[rVV10] C4F12O5Sb2 (space group C2/c), external pressure of 1 GPa: volume = 13.2 Å³/atom [experiment: C4F12O5Sb2 (C2/c) at ambient pressure: volume = 14.76 Å³/atom (diffraction)]
[HLE17] RuO4 (space group C2/c), at 1.5 GPa: onset of strong absorption (10 per μm) = 2.673 eV, reflectance at 589 nm = 24.26 %, refractive index at 589 nm = 2.941, extinction coefficient at 589 nm = 0.000, refractive index at 193 nm = 1.374, extinction coefficient at 193 nm = 1.351